First-principles data

mBJ predicts that orthorhombic Ca2BiTaO6 [No. 25] (remark: doubtful) has an electron effective mass of 3.04 electron masses.
AM05 predicts that La2AlGaS6 [P4/mmm] (remark: doubtful) has a density of states within about 0.2 eV of the Fermi level of 0.157 states/eV per atom.
optB88-vdW predicts that smithsonite (ZnCO3) (pressurized to 10 GPa) has an electron effective mass of 0.74 electron masses.
PET-OMat-S (machine-learned potential) gives cubic NbNiCu2 [No. 216] a shear modulus (Hill average) of 25.97 GPa, a Young's modulus (Hill average) of 74.11 GPa, an elastic constant C11 of 246.9 GPa, an elastic constant C12 of 93.62 GPa, an elastic constant C13 of 168.0 GPa and an elastic constant C33 of 173.0 GPa.
LDA (VWN) predicts that rhombohedral Ga2TeS [No. 166] has a density of states within about 0.2 eV of the Fermi level of 0.440 states/eV per atom and a mean Fermi velocity of 8.377 10⁵ m/s.
DFT-PBEsol gives hexagonal WMoP2Cl2 [No. 187] a density of states within about 0.2 eV of the Fermi level of 0.707 states/eV per atom.
DFT-PBE predicts that orthorhombic SrZrPt2Ga2 [No. 44] (pressurized to 0.5 GPa) has a calculated band gap of 0.00 eV.
HSE06@PBE predicts that monoclinic Sn3Ge3N8 [No. 5] (uniaxial [100] strain of +1%) has a calculated smallest direct gap of 1.859 eV.
DFT-HSE06 gives tetragonal Ba2HfVO6 [No. 123] a magnetic moment of 0.10 μB per atom.
In the lab, Ta2O5 (Pmmm) shows a volume of 12.73 Å³/atom (diffraction). DFT (LDA) gives orthorhombic Ta2O5 [No. 65] a volume of 13.4 Å³ per atom.
DFT-PBE predicts that orthorhombic TiTaRe2 [No. 47] (biaxially strained by +2% in the (010) plane) has a calculated band gap of 0.00 eV.
DFT-PBE predicts that an atomically thin sheet of HfSn2S4Se2 (under an in-plane biaxial strain of -1.2%) has a mean distance to the nearest neighbour of 2.591 Å, a height between the outermost atoms of 3.244 Å, a shortest distance from Se to its first shell of neighbours of 2.677 Å and a longest distance from Se to its first shell of neighbours of 2.761 Å.
PET-OMat-S (machine-learned potential) gives tetragonal BaNi2P2 [No. 139] (biaxially strained by +1% in the (001) plane) a volume of 18.8 Å³ per atom.
MACE-MPA-0 (machine-learned potential) predicts that tetragonal PdCu3As2 [No. 115] has an elastic constant C44 of 6.09 GPa.
DFT-PBE predicts that monoclinic InGa2AlAs4 [No. 6] (uniaxial [010] strain of +0.8%) has a calculated band gap of 0.56 eV.
DFT-PBEsol gives MgGeZn2O4 [P-42m] a hole mass (harmonic mean over directions) of 1.749 m_e.
In the lab, AgSbS2 (miargyrite, C2/c) shows a density of 5.26 g/cm³. DFT-PBEsol predicts that AgSbS2 [R-3] has a density of 5.614 g/cm³, a mean distance to the nearest neighbour of 2.487 Å, a lattice constant a of 14.15 Å, a lattice constant c of 9.018 Å and a mean distance from the Sb site to its 3 nearest neighbours of 2.497 Å.
DFT-PBE predicts that tetragonal GeSiO4 [No. 109] has a formation energy of -2.09 eV per atom.
DFT-PBEsol predicts that tetragonal EuPd2Sn2 [No. 129] (biaxially strained by +1.5% in the (100) plane, cell otherwise fixed) has a mean distance to the nearest neighbour of 2.816 Å, a shortest distance from Eu to its first shell of neighbours of 3.479 Å and a longest distance from Eu to its first shell of neighbours of 3.612 Å.
In the lab, GaN (P63mc) shows a band gap of 3.4 eV (bulk). WC predicts that rock-salt GaN [No. 225] has a calculated smallest direct gap of 2.322 eV.
HSE06@PBE predicts that orthorhombic GaAlPSb [No. 25] (remark: doubtful: the step to a band edge, which was taken from another method's bands, may not hold here) has a calculated band gap of 0.78 eV.
AM05 gives KCoF3 [P4/mmm] a magnetic moment of 0.00 μB per atom.
DFT-PBE predicts that tetragonal IrCo2Ni [No. 123] (pressurized to 12 GPa) (remark: without LO-TO splitting) has a highest zone-center phonon of 266 cm⁻¹.
DFT-PBEsol gives tetragonal Ga3As2Sb [No. 119] a volume of 24.6 Å³ per atom.
DFT-PBEsol predicts that orthorhombic Fe9PtSn2 [No. 65] has a magnetic moment of 1.76 μB per atom.
DFT-PBEsol predicts that CaCl2-type CaBr2 (+1% uniaxial deformation along [010], cell otherwise fixed) has a hole mass (harmonic mean over directions) of 1.170 m_e, an energy relative to the unstrained cell of 0.223 meV/atom and a uniaxial stress, positive in tension of 0.315 GPa.
DFT-PBEsol gives Cd5S4Se [Cm] (+3% biaxial strain in the (010) plane) a calculated smallest direct gap of 0.567 eV.
DFT-r2SCAN gives orthorhombic LiBF4 [No. 63] (remark: doubtful) a hole mass (harmonic mean over directions) of 4.402 m_e.
DFT (LDA) predicts that Ba2ScTaO6 [P4/mmm] has a density of 7.291 g/cm³, a mean distance to the nearest neighbour of 2.153 Å, a lattice constant a of 4.063 Å, a lattice constant c of 8.229 Å and a mean distance from the Sc site to its 6 nearest neighbours of 2.079 Å.
In the lab, unstrained SiC (2H, P63mc) shows a band gap of 3.3 eV (298 K, indirect, approximate). GW (G0W0 from PBE) gives 2H-SiC (biaxially strained by +1.6% in the (10-10) plane) a calculated band gap of 3.00 eV.
PBE+U predicts that cubic Ba4MoMn3O12 [No. 229] has a volume of 13.2 Å³ per atom.
HSE03 predicts that a sheet of Zr3Se5S (on the lattice of Sn3Se5S) has an ionization energy of 6.27 eV.